Calculations on Ga2O3 (space group Pbcn) (+1% biaxial strain in the (100) plane) with r²SCAN (remark: without LO-TO splitting) yield a highest Γ-point phonon frequency of 721 cm^-1. Experiment gives unstrained Ga2O3 (beta (monoclinic), C2/m) a highest zone-centre phonon of 766.2 cm⁻¹ (single crystal, Raman spectroscopy).
Calculations on Ge2 La1 Pd1 Zn1 (space group I-4m2, #119) ((110)-plane biaxial strain: -1%) with r²SCAN (remark: without LO-TO splitting) yield a highest Γ-point phonon frequency of 237 cm^-1.
Calculations on Ir1 Rb1 Se2 (space group P-3m1, #164) with r²SCAN (remark: without LO-TO splitting) yield a highest Γ-point phonon frequency of 213 cm^-1.
With PBEsol, we obtain for H2 Pb1 Rb1 (space group C2, #5) (remark: without LO-TO splitting) a highest Γ-point phonon frequency of 1388 cm^-1.